Computed values

compound & space group & case & method & remark & result & lab value \\
\hline
GaP$_{3}$O$_{9}$ & Cc & - & r2SCAN meta-GGA & - & high-frequency dielectric constant 2.62; wavenumber of the lowest optical phonon at the Γ point 82 cm^-1; highest zone-centre vibrational frequency including the LO shift 1341 cm^-1; mean polar phonon frequency 319 cm^-1 & - \\
CaGe3 & I4/mmm & - & linear response in r2SCAN & - & electron-phonon coupling constant λ 0.98 & electron–phonon coupling constant = 0.72 (by McMillan's formula, McMillan formula) \\
AlTaTi$_{2}$C$_{2}$ & P6$_{3}$/mmc & - & r2SCAN meta-GGA & - & volumetric mass density 7.01 g/cm^3; decomposition energy ΔE$_{d}$ (compound minus competing phases) -13 meV per atom; cohesion energy 6.86 eV atom⁻¹; electronic DOS g(E$_{F}$) 0.38 per eV per atom & - \\
CuZr$_{2}$(001) slab & I4/mmm & - & r2SCAN meta-GGA & - & surface formation energy 2.30 J/m2 & - \\
CrAgO$_{4}$ & P-1 & - & r2SCAN+U & - & MFP above which phonons contribute half of κ$_{L}$ at 300 K from the Boltzmann transport equation with r²SCAN+U 12.7 nm; r2SCAN+U BTE 4ph share of heat-carrying phonon scattering at T = 300 K 22.2 %; ratio of polycrystalline (50 nm grains) to single-crystal lattice thermal conductivity at 300 K in r2SCAN+U 76.2 % & - \\
InSe$_{2}$ & P2$_{1}$/c & - & perturbation theory (r2SCAN) & - & ε$_{inf}$ specified in the AMSET settings 9.4 & - \\
BaGaBO$_{3}$F$_{2}$(0001) slab & P-62c & - & r2SCAN meta-GGA & - & surface formation energy 0.62 J/m2 & - \\
Ag2ZnSiTe4 & I-4 & - & r2SCAN meta-GGA & - & cell volume per atom 29.9 Å3/atom & - \\
ZrTeS & P-3m1 & temperature: 300 & Boltzmann equation in r2SCAN+rVV10 & - & mode-averaged phonon linewidth normalized by frequency at 300 K in r2SCAN with van der Waals corrections 2.8 %; off-diagonal fraction κ$_{OD}$/κ$_{L}$ at 300 K (BTE, r2SCAN) 1.10 % & - \\
pseudobrookite-type TiAl$_{2}$O$_{5}$ & - & - & HSE06 hybrid DFT & - & κ$_{lat}$ (a axis, 300 K, HSE06 BTE) 10.72 W/(m·K); κ$_{L}$ along b at 300 K (BTE, HSE06) 12.55 W/(m·K); HSE06 lattice thermal conductivity κ$_{lat}$ in the c direction at 300 K from the phonon Boltzmann equation 10.86 W/(m·K); thermal-conductivity-weighted median phonon mean free path at 300 K from HSE06 BTE calculations 95.5 nm; mean phonon thermal conductivity κ$_{ph}$ at 300 K for isotopically pure material (Boltzmann transport, HSE06) 11.40 W/(m·K); HSE06-BTE ratio of four-phonon to total scattering for heat-conducting modes at T = 300 K 10.1 % & thermal conductivity = 2 W/(m K) (tialite, ceramic, sintered at 1500 C, density only 2.9-3.0 g/cm3), thermal conductivity = 2 W/(m K) \\
NaIn2Sn3 & P-3m1 & - & r2SCAN+rVV10 & - & cell volume per atom 25.8 Å3/atom & - \\
Bi$_{4}$Te & P-3m1 & - & r2SCAN+rVV10 & - & thermal-conductivity-weighted median phonon mean free path at 300 K from r2SCAN BTE calculations 18.1 nm; proportion of heat-carrying phonon scattering due to four-phonon interactions in an r2SCAN BTE calculation at 300 K 22.1 % & - \\
Mg3ZnTe4 & I-42m & temperature: 300 & r2SCAN meta-GGA & - & lattice thermal conductivity along [001] at 300 K obtained by solving the BTE with r2SCAN force constants 11.90 W/(m·K) & - \\
Co$_{2}$BiO$_{6}$ & P4$_{2}$/mnm & - & HSE06 hybrid DFT & the magnetic order is undecided & magnetic moment per atom 0.33 μB per atom & - \\
Zn$_{2}$Si$_{2}$As$_{3}$P(001) slab & C2 & - & r2SCAN+rVV10 & - & surface formation energy 1.02 J/m2 & - \\
Lu$_{3}$CO$_{2}$ & C2/c & - & isotropic Eliashberg theory in r2SCAN & - & T$_{c}$ (isotropic Migdal–Eliashberg) 0.1 K & - \\